First-principles data

[PBE+D3(BJ)] W2TaReS8 [P-6m2], -1% uniaxial strain along [11-20]: net moment = 0.05 μB per atom
[GGA-PBEsol] CdZnSSe [P3m1]: density = 5.118 g/cm³, mean distance to the nearest neighbour = 2.439 Å, lattice constant a = 4.011 Å, lattice constant c = 6.726 Å, mean distance from the Cd site to its 4 nearest neighbours = 2.560 Å
[r2SCAN meta-GGA] Sr4LaV5O15 [C2/m]: largest spin moment on one atom = 1.310 μB
[PBEsol+D3(BJ)] 2H-copper aluminum oxide: volume = 9.8 Å³ per atom [expt.: volume = 9.99 Å³/atom (diffraction)]
[r2SCAN meta-GGA] HoRu2Sn2 [I4/mmm] (remark: doubtful: it includes the strain energy of another functional's geometry): energy of formation = -0.29 eV per atom
[HSE06@PBE] WSeTe, atomically thin sheet, +0.75% uniaxial strain along a shortest lattice vector (remark: doubtful): ionization potential = 5.41 eV
[LAK] InWO3 [Pm-3m], started as Pm-3m (remark: doubtful: it includes the strain energy of another functional's geometry): energy of formation = -1.71 eV per atom
[GGA-PBEsol] Pt6Au5Zn [P-6m2], +1.6% biaxial strain in the (10-10) plane, other dimensions held: mean distance to the nearest neighbour = 2.755 Å, shortest distance from Pt to its first shell of neighbours = 2.630 Å, longest distance from Pt to its first shell of neighbours = 2.960 Å
[PET-OMat-S (machine-learned potential)] HfTiW2Si4 [Pmm2]: energy of formation = -0.25 eV per atom
[HSE06@PBE] InGaBiCl [P63mc]: theoretical smallest direct gap = 0.188 eV
[DFT-LDA] AuGaSe2 [P3m1], at 2 GPa (remark: doubtful): mean Fermi velocity = 2.973 10⁵ m/s
[PET-OMAD-S (machine-learned potential)] Sc2In3GaN6 [P4mm]: lowest optical phonon at the zone centre (negative if imaginary) = -117.2 cm⁻¹